Simulation summary

Compound & Symmetry & Case & Theory & Average volume per atom [Å³/atom] & experimental value \\
\hline
Ba$_3$MoN$_3$ & #176 & - & r²SCAN & 24.6 & - \\
Ge$_2$Si & #164 & - & r²SCAN & 21.9 & - \\
CaMgFeTe$_3$ & #9 & - & r²SCAN & 34.9 & - \\
Th2Se3 & P-4m2 & - & r²SCAN & 27.4 & - \\
vanadium pentoxide & #216 & - & r2SCAN+rVV10 & 13.4 & V2O5 (Pmmn): volume 12.80 Å³/atom (292 K, diffraction) \\
Ni3Ga2Ge & C2/m & - & r²SCAN & 13.2 & - \\
Al$_2$VO$_4$ & #59 & - & r2SCAN+U & 9.6 & - \\
InZrSbO$_6$ & #4 & - & r2SCAN+rVV10 & 12.0 & - \\
Zr$_2$TiBi & #140 & - & r²SCAN & 22.2 & - \\
CaFe4C3 & P4/mmm & - & r²SCAN & 11.2 & - \\
IrMoO$_5$ & #2 & - & r2SCAN+rVV10 & 11.2 & - \\
full-Heusler Co$_2$TiGe & - & - & r²SCAN & 12.2 & - \\
CrRuO4 & I4_1md & - & r2SCAN+U & 10.2 & - \\
LiMg$_2$CoMn$_2$O$_8$ & #96 & - & r2SCAN+U & 9.8 & - \\
VCu$_2$Bi & #147 & - & r2SCAN+rVV10 & 17.9 & - \\
ordered FeGa$_{0.5}$Al$_{0.5}$ & #47 & - & r²SCAN & 13.0 & - \\
LiBe$_4$H$_3$(BH$_4$)$_6$ & #77 & - & r²SCAN & 10.8 & - \\
Ba3LaMo3O12 & R3c & - & r2SCAN+U & 20.2 & - \\
Mg$_2$ZrAu & #26 & - & r²SCAN & 20.2 & - \\
SnMoSe5 & P1 & - & r2SCAN+rVV10 & 26.0 & - \\
Li$_{22}$Cu$_4$O$_{13}$ & #12 & - & r²SCAN & 8.7 & - \\
titanium(III) oxide & #15 & - & r2SCAN+U & 10.9 & Ti2O3 (R-3c): volume 10.53 Å³/atom (diffraction) \\
lithium borocarbide & #216 & - & r²SCAN & 6.3 & - \\
ScGaTe$_2$Se & #36 & - & r2SCAN+rVV10 & 29.0 & - \\
Cu$_3$SiO$_3$ & #1 & - & r²SCAN & 12.5 & - \\
Zr3FeC & Cmcm & - & r²SCAN & 17.2 & - \\
LiBeBi & P63mc & - & r2SCAN+rVV10 & 18.3 & - \\
AlC & #12 & - & r2SCAN+rVV10 & 11.3 & - \\
Zr$_3$Nb$_2$Ge$_3$ & #12 & - & r²SCAN & 18.4 & - \\
Mg$_2$WO$_5$ & #2 & ISPIN = 1 & r2SCAN+U & 10.7 & - \\
silica & #230 & - & r2SCAN0 & 17.0 & SiO2 (P3221): volume 12.56 Å³/atom (diffraction) \\
Ca$_3$LaGaSb$_4$ & #47 & - & r²SCAN & 31.3 & - \\